Simulation summary

PET-MAD (a learned potential that was trained on r²SCAN), at its own relaxed structure and not DFT's gives osmium diselenide [Pa3̄, No. 205] an atomic volume of 17.9 Å3/atom. Experimentally, OsSe2 (Pa-3) has a volume of 17.52 Å³/atom (diffraction).